Q: What does rVV10 give for orthorhombic germanium(II) selenide?
A: The average volume per atom is 25.0 A^3/atom.
As measured, GeSe (Pnma) has a volume of 22.91 Å³/atom (diffraction).

Q: What does TPSS give for Mg2BiAsP2 in P1?
A: The average volume per atom is 24.2 A^3/atom.

Task: estimate the DFT (PBEsol) result for Sc2Tl2SSe3 in P3m1.
Answer: average volume per atom 24.2 A^3/atom

Task: estimate the optB88-vdW result for hcp zinc metal in P6_3/mmc.
Answer: average volume per atom 15.0 A^3/atom
Measurements on Zn (P63/mmc) find a volume of 15.21 Å³/atom (diffraction).

Task: estimate the WC result for NbZrGe2As2 in P4mm.
Answer: average volume per atom 17.6 A^3/atom

Q: What does DFT (PBEsol) give for ordered NiSn1.25Ge0.75 in P-43m (+2.4% uniaxial deformation along [001])?
A: The average volume per atom is 18.3 A^3/atom.

Task: estimate the hybrid DFT (HSE06) result for Be2CdZn2Te5 in I-4m2.
Answer: average volume per atom 27.4 A^3/atom

Task: estimate the rVV10 result for H5NBr2 in Imm2 (at 2 gigapascals).
Answer: average volume per atom 14.3 A^3/atom

Task: estimate the r²SCAN+D3(BJ)+SOC result for Ba5SrS2Se4 in C2/m.
Answer: average volume per atom 34.0 A^3/atom

Task: estimate the SCAN+rVV10 result for YZn2Ge in P4/mmm (+0.8% equibiaxial strain in (001)).
Answer: average volume per atom 18.4 A^3/atom

Q: What does DFT (r2SCAN) give for ZrAl2 in P6/mmm?
A: The average volume per atom is 17.9 A^3/atom.

Task: estimate the rev-vdW-DF2 result for Sn3Ge8Pb in P3m1 (-2.25% equibiaxial strain in (11-20)).
Answer: average volume per atom 28.0 A^3/atom